compound & symmetry & system & theory & remark & result & experimental value \\
\hline
(112̄0) lithium aluminum disulfide surface & R3m, rhombohedral & 5.7 Å slab & PBE+D4 & - & ionization potential 6.11 eV & - \\
Al₅GaAs₂Sb₄ & C2, monoclinic & - & PET-OMat-S (machine-learned potential) & - & longitudinal speed of sound in a polycrystal 4.746 km/s; transverse speed of sound in a polycrystal 2.737 km/s; elastic Debye temperature 298.2 K & - \\
(101) tetragonal lanthanum oxide chloride surface & P4/nmm, tetragonal & 14.2 Å slab & GGA-PBE & - & calculated band gap 4.01 eV & - \\
(112̄0) L11 PtAg surface & - & 8.3 Å slab & GGA-PBE & doubtful & density of states within about 0.2 eV of the Fermi level 0.677 states/eV per atom & - \\
CdHgZn2S4 & Cm & (010) surface, 7.9 Å film & r²SCAN & - & electron affinity 4.03 eV & - \\
WGeSi & Pm & - & GGA-PBE & - & lattice constant a 4.657 Å; lattice constant b 4.652 Å; lattice constant c 8.063 Å & - \\
(100) ZrCuSi₂ surface & P4/nmm, tetragonal & 5.5 Å slab & CHGNet 0.3.0 (machine-learned potential) & - & surface energy 1.40 J/m2 & - \\
alpha-germanium(II) selenide & Pnma, orthorhombic & two-dimensional structure, 2L & HSE06@PBE & - & ionization potential 4.78 eV & GeSe (orthorhombic (GeS-type, Pnma)): ionisation energy 5.47 eV (photoemission) \\
Ti2Nb2C3N & I4/mmm & - & GGA-PBEsol & - & volume 10.4 Å³/atom & - \\
(112̄0) AuGaAl surface & R3̄m, rhombohedral & 4.3 Å slab & GGA-PBEsol & - & surface energy 1.07 J/m2 & - \\
InGaBN₃ & P6₃/m, hexagonal & - & r2SCAN+rVV10 & doubtful: it includes the strain energy of another functional's geometry & formation energy -0.37 eV/atom & - \\
MoPI & P63mc & sheet, 4 layers & DFT-LDA & - & density of states within about 0.2 eV of the Fermi level 0.376 states/eV per atom & - \\
hcp Ru & P63/mmc & (0001) surface, 6.4 Å film & LDA (VWN)+SOC & - & density of states within about 0.2 eV of the Fermi level 0.922 states/eV per atom & - \\
Sc5InN6 & C2/m & (100) surface, 14.3 Å film & PET-MAD-S 1.6 (machine-learned potential) & - & surface energy 2.95 J/m2 & - \\
ordered Rb₀.₂₅Na₀.₇₅F & Pm3̄m, cubic & - & AM05 & - & electron effective mass 0.54 m_e & - \\
CdZn₂O₃ & P3m1, trigonal & - & GGA-PBE & - & lattice constant a 3.376 Å; lattice constant c 16.74 Å & - \\
HfNiSi₂ & Pmn2₁, orthorhombic & Al replacing Ni, doped with 25% aluminum & r2SCAN+rVV10+SOC & - & density of states within about 0.4 eV of the Fermi level 0.398 states/eV per atom & - \\
ZrTiCoSi₂ & I4̄m2, tetragonal & - & r²SCAN & - & magnetic moment 0.33 μB/atom & - \\
(112̄0) w-indium mononitride surface & - & 8.8 Å slab & HSE & - & calculated smallest direct gap 1.260 eV & bulk InN (P63mc): band gap 0.67 eV \\
(010) monoclinic zirconium(IV) oxide surface & - & 7.9 Å slab & GGA-PBE & - & calculated band gap 2.04 eV & bulk ZrO2 (P21/c): band gap 5.5 eV \\
(101) PtSi₄ surface & P4/nbm, tetragonal & 5.4 Å slab & BLYP & doubtful & density of states within about 0.2 eV of the Fermi level 0.346 states/eV per atom & - \\
sodium acid fluoride & I4/mcm, tetragonal & neutral H interstitial, calculated in a cell of 32 atoms & GGA-PBEsol & - & calculated widest gap near the Fermi level 6.707 eV; calculated gap between filled and empty levels 0.000 eV & - \\
ordered Mg₀.₂₅Cd₀.₇₅O & Cmc2₁, orthorhombic & - & r²SCAN & - & density 5.862 g/cm³; mean distance to the nearest neighbour 2.078 Å; lattice constant a 7.166 Å; lattice constant b 12.34 Å; lattice constant c 5.453 Å; mean distance from Cd to its 4 nearest neighbours 2.209 Å & - \\
Mn₃Se₂Te & P3̄m1, trigonal & Bi replacing Te, site fraction 1/6 & GGA-PBEsol & - & lattice constant a 3.803 Å; lattice constant c 9.462 Å; mean distance from the doped site to its 6 nearest neighbours 2.866 Å; change in volume per atom -0.258 % & - \\
K₃TaNb₂O₉ & Amm2, orthorhombic & neutral H interstitial, 30-atom cell, μ_i = μ_i(pure element) & MACE-MPA-0+D3(BJ) (machine-learned potential) & - & formation energy -0.08 eV & - \\
GeSb₂SeTe₃ & - & two-dimensional structure & PBE0@PBE & doubtful & ionization potential 6.41 eV & - \\
(001) hafnium(IV) selenide surface & P2₁/c, monoclinic & 12.9 Å slab & GGA-PBE & - & ionization potential 5.33 eV & - \\
MgSn3PbSe3Te2 & Cm & - & GGA-PBE & - & volume 29.5 Å³/atom & - \\
Al2NP & P3m1 & (11-20) surface, 7.0 Å film & DFT-LDA & - & electron affinity 3.94 eV & - \\
Zn₂SnGeN₄ & Pc, monoclinic & - & GGA-PBE & - & bulk modulus 144 GPa & - \\
InBAlAs3 & Imm2 & neutral Al-on-In antisite, 30-atom cell, from the pure elements & GGA-PBEsol & - & formation energy -0.74 eV & - \\
GaAl₂P₃ & P1, triclinic & Ge replacing Al (site 2 of 4), site fraction 1/8 & MACE-MPA-0 (machine-learned potential) & - & substitution energy 1.54 eV & - \\